Calculated properties

PBE predicts that CaAl2Si2-type BaMg2As2 (remark: without LO-TO splitting) has a highest Γ-point phonon frequency of 263 cm^-1. PET-OMat-S (machine-learned potential) gives rhombohedral Au2Br3 (space group No. 167) (remark: without LO-TO splitting) a highest Γ-point phonon frequency of 152 cm^-1. PBEsol predicts that zinc blende GaSb (space group No. 216) (-1% biaxial strain in the (001) plane) (remark: without LO-TO splitting) has a highest Γ-point phonon frequency of 227 cm^-1. Experiment gives unstrained GaSb (zinc blende, F-43m) a highest zone-centre phonon of 225.6 cm⁻¹ (Raman scattering). PET-MAD-S 1.6 (machine-learned potential) predicts that tetragonal CsCuTiN2 (space group No. 115) (remark: without LO-TO splitting) has a highest Γ-point phonon frequency of 517 cm^-1. PET-OMat-S (machine-learned potential) predicts that orthorhombic K2PtSeS (space group No. 47) (remark: without LO-TO splitting) has a highest Γ-point phonon frequency of 322 cm^-1. r²SCAN gives a 2D form of Cu2WS4 (+1% biaxial strain in its plane) (remark: without LO-TO splitting) a highest Γ-point phonon frequency of 459 cm^-1. SevenNet-l3i5 (machine-learned potential) predicts that a 2D form of NbSe2 (remark: without LO-TO splitting) has a highest Γ-point phonon frequency of 254 cm^-1. MACE-MPA-0 (machine-learned potential) gives monoclinic RbNaH2O2 (space group No. 6) (remark: without LO-TO splitting) a highest Γ-point phonon frequency of 3721 cm^-1. LDA predicts that orthorhombic SnGeTe4 (space group No. 36) (remark: without LO-TO splitting) has a highest Γ-point phonon frequency of 160 cm^-1. PBEsol gives orthorhombic TiTaC2 (space group No. 59) (+0.8% uniaxial strain along [100]) (remark: without LO-TO splitting) a highest Γ-point phonon frequency of 667 cm^-1. BLYP gives a 2D form of InI3 (remark: without LO-TO splitting) a highest Γ-point phonon frequency of 159 cm^-1. r²SCAN predicts that tetrataenite (NiFe) (remark: without LO-TO splitting) has a highest Γ-point phonon frequency of 304 cm^-1. PET-OMat-S (machine-learned potential) predicts that tetragonal FeCoB2 (space group No. 119) (remark: without LO-TO splitting) has a highest Γ-point phonon frequency of 732 cm^-1. PET-OMat-S (machine-learned potential) predicts that trigonal NaLiS2 (space group No. 156) (remark: without LO-TO splitting) has a highest Γ-point phonon frequency of 450 cm^-1. SevenNet-0 (machine-learned potential) predicts that tetragonal YAl3Te4 (space group No. 97) (remark: without LO-TO splitting) has a highest Γ-point phonon frequency of 298 cm^-1. PBE predicts that trigonal Ga3AlN4 (space group No. 156) (-2.25% uniaxial strain along [0001]) (remark: without LO-TO splitting) has a highest Γ-point phonon frequency of 759 cm^-1.